First-principles data

When trigonal RaPbSO6 in P312 is calculated with HISS+SOC, the volume is 14.7 Å³/atom.
We ran HSE on L21 MnCo2Al (remark: doubtful) and found that its E_form is -0.32 eV per atom. Experimentally, MnCo2Al (alloy, Pm-3m) has a formation enthalpy of -110.4 kJ/mol, or -0.2861 eV/atom (298 K, high-temperature direct synthesis calorimetry).
We ran optPBE-vdW on monoclinic ordered PbMnS1.5Te0.5 in Pm and found that its largest single-site spin moment (m_max) is 4.012 Bohr magnetons.
We ran GGA-PBEsol on rhombohedral ordered Cd0.75Zn0.25S in R3m (remark: doubtful) and found that its static relative permittivity is 9.9.
We ran TASK on rhombohedral Pb2CdSnTe4 in R3m and found that its harmonic mean of the directional hole effective masses is 0.269 m₀.
When monoclinic InGa4AlNAs5 in Cm (on the lattice of InGa4AlNP5) is calculated with HSE, the computed minimum direct band gap is 0.286 eV.
We ran vdW-DF3-opt1 on BaCuAs in P63/mmc and found that its E_form is -0.80 eV per atom.
We ran GGA-PBEsol on hexagonal PtAl6Ge2 in P-62m and found that its elastic stiffness c33 is 155.3 GPa, its elastic stiffness c44 is 45.18 GPa, its ν (Hill average) is 0.280, its v_L (polycrystal) is 5.376 km/s, its polycrystalline transverse sound velocity is 2.970 km/s and its θ_D from elastic constants is 385.2 K.
We ran GGA-PBEsol on orthorhombic Sc3InBN5 in Imm2 and found that its lowest optical phonon frequency at Γ (imaginary shown as negative) is -698.0 cm⁻¹.
When orthorhombic Y2Si2CN6 in Immm is calculated with LDA (remark: doubtful: it includes the strain energy of another functional's geometry), the E_form is -1.00 eV per atom.
We ran GGA-PBEsol on Ba2AsCl in P4/mmm and found that its bulk modulus B_0 is 34 GPa.
We ran r²SCAN on L12 TaIr3 in Pm-3m (at 4 GPa) and found that its volume is 14.6 Å³/atom. Experimentally, TaIr3 (Pm-3m) at ambient pressure has a volume of 14.67 Å³/atom (diffraction).
We ran HSE on CsRb3K2As2 in P3m1 and found that its computed band gap E_g is 0.49 eV.
We ran SCAN+rVV10 on trigonal BaSi2 in P-3m1 (-1.5% biaxial strain in the (11-20) plane) (remark: doubtful) and found that its average Fermi velocity is 5.747 10⁵ m/s.
When cubic LiRh2Al in Fm-3m is calculated with GGA-PBEsol (remark: without LO-TO splitting), the highest-frequency Γ mode without LO–TO splitting is 469 cm⁻¹.
When CdS in P42/mnm (-3.6% uniaxial strain along [110]) is calculated with DD-r2SCANH+SOC, the computed band gap E_g is 2.76 eV. Measurements on unstrained CdS (P63mc) find a band gap of 2.42 eV (bulk).
When tetragonal Lu3Ni2O6 in I4/mmm (on the lattice of La3Ni2O6) is calculated with PBEsol+SOC (remark: doubtful), the largest single-site spin moment (m_max) is 0.126 Bohr magnetons.
When Ta2VN3 in Cm is calculated with GGA-PBEsol, the mean density of states in a window of roughly ±0.2 eV centred on E_F is 0.092 states/eV per atom, the VRH shear modulus G is 249.8 GPa, the modulus of elasticity (Hill average) is 607.2 GPa, the ν (Hill average) is 0.215, the v_L (polycrystal) is 7.378 km/s and the polycrystalline transverse sound velocity is 4.444 km/s.
We ran r²SCAN on BaCaPI in R3m and found that its lowest optical phonon frequency at Γ (imaginary shown as negative) is 58.26 cm⁻¹, its average κ_L at 300 K is 1.810 W/(m K), its phonon thermal conductivity perpendicular to the c-axis at 300 K is 2.113 W/(m K), its lattice thermal conductivity κ_L along c at 300 K is 1.206 W/(m K) and its average κ_L at 300 K (isotopically pure) is 1.816 W/(m K).
When orthorhombic TiCuZnAl in Pmmm (on the lattice of TiAuZnAl) is calculated with WC, the mean density of states in a window of roughly ±0.2 eV centred on E_F is 0.773 states/eV per atom and the average Fermi velocity is 3.415 10⁵ m/s.
We ran GGA-PBEsol on Au2SnSSe2 in Cmc21 and found that its E_form is -0.09 eV per atom.
When tetragonal Bi3O4Cl in P4/mmm (on the lattice of Bi3O4Br) is calculated with r2SCAN+D4, the computed band gap E_g is 1.42 eV. Experimentally, unstrained Bi3O4Cl (C2/c) has an optical gap of 2.79 eV (powder, indirect).
When tetragonal SrAg2Al2 in I4/mmm is calculated with r²SCAN, the volume is 22.3 Å³/atom.
We ran r²SCAN on HfCo2Ga in Fm-3m and found that its E_form is -0.45 eV per atom.